Pt-Ni-Cu-Al compound Pt2NiCuAl4 [Amm2] by DFT-PBE → volume 13.8 Å³ per atom
indium aluminum oxide InAlO3 [Cm] by DFT-PBEsol → volume 11.1 Å³ per atom
cobalt ruthenium silicide Co3RuSi8 [Pm-3m] by MACE-MPA-0 (machine-learned potential) → volume 13.5 Å³ per atom
Ga2SeS [P-6m2] by PBEsol+D3(BJ) → volume 21.9 Å³ per atom
tantalum vanadium carbide Ta2VC3 [Immm] by DFT-PBEsol → volume 10.3 Å³ per atom
zirconium tantalum silicide ZrTa2Si6 [C222] by MACE-MPA-0 (machine-learned potential) → volume 15.0 Å³ per atom
ordered CdTe0.25Se0.75 [P-43m] by PET-MAD-S 1.6+D3(BJ) (machine-learned potential) → volume 29.9 Å³ per atom
Tl2ZnI3Cl [P21] by AM05 → volume 35.7 Å³ per atom
beta-silicon nitride [P63/m] by DFT-PBE → volume 10.6 Å³ per atom [experiment: volume 10.39 Å³/atom (150 K, diffraction)]
Ti3Nb [Fm-3m] by DFT-PBE → volume 17.4 Å³ per atom
Sb3AsTa4O16 [P2] by MACE-MPA-0 (machine-learned potential) → volume 14.1 Å³ per atom
barium platinum silicide BaPtSi3 [I4mm] by DFT-r2SCAN → volume 19.7 Å³ per atom